First-principles data

Compound & Space group & Method & Remark & Result & expt. \\
\hline
fcc elemental ruthenium & - & PET-OMat-S (machine-learned potential) & - & Voigt–Reuss–Hill shear modulus 165.1 GPa; modulus of elasticity (Hill average) 417.0 GPa; single-crystal elastic constant C11 427.5 GPa; single-crystal elastic constant C12 225.9 GPa; single-crystal elastic constant C44 229.8 GPa; Poisson's ratio ν_H in the Hill approximation 0.263 & Ru (P63/mmc): Young's modulus = 414 GPa (static); Ru (hcp, P63/mmc): shear modulus = 173 GPa (298 K, annealed), Poisson's ratio = 0.25 \\
wurtzite CdSe & P63mc & PBE+D3(BJ) & - & Voigt–Reuss–Hill shear modulus 13.63 GPa; modulus of elasticity (Hill average) 37.53 GPa; single-crystal elastic constant C11 69.43 GPa; single-crystal elastic constant C12 43.98 GPa; single-crystal elastic constant C13 36.90 GPa & shear modulus = 15.29 GPa (polycrystal, 295 K, from pulse-echo speeds of sound), Young's modulus = 50 GPa, C11 = 74.9 GPa (single crystal, 298 K), C12 = 45.2 GPa, C13 = 38.9 GPa (hexagonal, single crystal, 298 K) \\
ordered Sn0.625Si0.375 & P-43m, cubic & DFT (PBEsol) & - & Voigt–Reuss–Hill shear modulus 31.45 GPa; modulus of elasticity (Hill average) 79.32 GPa; single-crystal elastic constant C11 86.17 GPa; single-crystal elastic constant C12 39.88 GPa; single-crystal elastic constant C44 38.62 GPa; Poisson's ratio ν_H in the Hill approximation 0.261 & - \\
Zr2TaN3 & P-3m1, trigonal & PET-OMat-S (machine-learned potential) & - & Voigt–Reuss–Hill shear modulus 114.6 GPa; modulus of elasticity (Hill average) 300.7 GPa; single-crystal elastic constant C11 411.2 GPa; single-crystal elastic constant C12 175.6 GPa; single-crystal elastic constant C13 214.4 GPa; single-crystal elastic constant C33 363.4 GPa & - \\
ordered Sn0.125Si0.875 & P-43m, cubic & DFT (PBE) & - & Voigt–Reuss–Hill shear modulus 53.41 GPa; modulus of elasticity (Hill average) 130.6 GPa; single-crystal elastic constant C11 133.1 GPa; single-crystal elastic constant C12 51.20 GPa; single-crystal elastic constant C44 63.81 GPa & - \\
MgGeO3 & R32 & rigid-ion Morse (force field) & - & Voigt–Reuss–Hill shear modulus 96.61 GPa; modulus of elasticity (Hill average) 249.1 GPa; single-crystal elastic constant C11 326.7 GPa; single-crystal elastic constant C12 139.2 GPa; single-crystal elastic constant C13 110.8 GPa; single-crystal elastic constant C33 401.5 GPa & - \\
LiOs2CuO6 & R32, rhombohedral & MACE-MPA-0 (machine-learned potential) & - & Voigt–Reuss–Hill shear modulus 66.37 GPa; modulus of elasticity (Hill average) 178.7 GPa; single-crystal elastic constant C11 333.8 GPa; single-crystal elastic constant C12 183.8 GPa; single-crystal elastic constant C13 158.5 GPa; single-crystal elastic constant C33 186.6 GPa & - \\
ordered Hf0.5Zr0.5O2 & Pmmn, orthorhombic & SevenNet-l3i5+D3(BJ) (machine-learned potential) & - & Voigt–Reuss–Hill shear modulus 57.45 GPa; modulus of elasticity (Hill average) 155.6 GPa; Poisson's ratio ν_H in the Hill approximation 0.354; longitudinal wave speed c_L in a polycrystal 5.566 km/s; polycrystalline shear wave velocity 2.647 km/s; θ_D from elastic constants 395.5 K & - \\
TaW6Mo & P2/m, monoclinic & EAM (force field) & - & Voigt–Reuss–Hill shear modulus 139.5 GPa; modulus of elasticity (Hill average) 360.2 GPa; Poisson's ratio ν_H in the Hill approximation 0.291; longitudinal wave speed c_L in a polycrystal 5.154 km/s; polycrystalline shear wave velocity 2.799 km/s; θ_D from elastic constants 368.3 K & - \\
ordered Cd0.5Hg0.5Te & Cm, monoclinic & Stillinger-Weber (force field) & - & Voigt–Reuss–Hill shear modulus 17.05 GPa; modulus of elasticity (Hill average) 45.12 GPa; Poisson's ratio ν_H in the Hill approximation 0.323; longitudinal wave speed c_L in a polycrystal 3.058 km/s; polycrystalline shear wave velocity 1.564 km/s; θ_D from elastic constants 161.3 K & - \\
MgCaZnO3 & P3m1, trigonal & DFT (PBEsol) & - & Voigt–Reuss–Hill shear modulus 20.46 GPa; modulus of elasticity (Hill average) 57.66 GPa; single-crystal elastic constant C11 157.8 GPa; single-crystal elastic constant C12 80.62 GPa; single-crystal elastic constant C13 68.78 GPa & - \\
Pb3Ge5 & P3m1, trigonal & PET-OMat-S (machine-learned potential) & doubtful: it relaxed to a cell whose proportions differ from the given one's by over 8% & Voigt–Reuss–Hill shear modulus 12.63 GPa; modulus of elasticity (Hill average) 34.29 GPa; single-crystal elastic constant C11 51.91 GPa; single-crystal elastic constant C12 24.60 GPa; single-crystal elastic constant C13 38.35 GPa; single-crystal elastic constant C33 73.22 GPa & - \\